First-principles data

chlorargyrite (AgCl), started as rocksalt by PET-MAD-S 1.6 (machine-learned potential) → atomic volume 21 A^3/atom [expt.: volume = 21.33 Å³/atom (diffraction)]
GaIn2As3 (P3m1, #156) by PET-OMat-S (machine-learned potential) → atomic volume 28 A^3/atom
Hg2MgS2Se (P3m1, #156), at 2 GPa by CHGNet 0.3.0 (machine-learned potential) → atomic volume 26 A^3/atom
GeBiSbSe4 (I-4m2, #119) by GGA-PBEsol → atomic volume 26 A^3/atom
NbTaGa2N4 (P3m1, #156), P3m1 order with 10% unlike pairs by MACE-MPA-0 (machine-learned potential) → atomic volume 10 A^3/atom
A-type Lu2O3, -1.5% biaxial strain in the (0001) plane by GGA-PBEsol → atomic volume 12 A^3/atom [expt.: unstrained Lu2O3 (I213): volume = 14.02 Å³/atom (diffraction)]
BiMgBaCl (P4/nmm, #129) by RPBE → atomic volume 38 A^3/atom
SnZn2GeO6 (R3, #146), +0.8% biaxial strain in the (10-10) plane by rigid-ion Morse (force field) → atomic volume 10 A^3/atom
Al8Cu4Lu (I4/mmm, #139), -0.5% biaxial strain in the (001) plane by PET-MAD-S 1.6 (machine-learned potential) → atomic volume 15 A^3/atom
MnNaH3 (Pm-3m, #221) by GGA-PBEsol (remark: not the ground state) → atomic volume 10 A^3/atom
Heusler InCu2La, -3% uniaxial strain along [111] by GGA-PBEsol → atomic volume 19 A^3/atom [expt.: unstrained InCu2La (Fm-3m): volume = 20.14 Å³/atom (diffraction)]
Mg2STe (P3m1, #156), +1.2% biaxial strain in the (11-20) plane by PET-OMAD-S (machine-learned potential) → atomic volume 28 A^3/atom
dolomite-type MgCdC2O6 (R-3) by PET-OMat-S (machine-learned potential) → atomic volume 11 A^3/atom [expt.: volume = 10.30 Å³/atom (diffraction)]
SnPbCs2Br6 (P4/mmm, #123), +2.4% uniaxial strain along [100] by GGA-PBE → atomic volume 43 A^3/atom
Li8PbO6 (R-3) by PET-OMat-S (machine-learned potential) → atomic volume 10 A^3/atom [expt.: volume = 9.24 Å³/atom (diffraction)]
nisbite (NiSb2) by PET-MAD-S 1.6 (machine-learned potential) → atomic volume 21 A^3/atom [expt.: volume = 20.95 Å³/atom (diffraction)]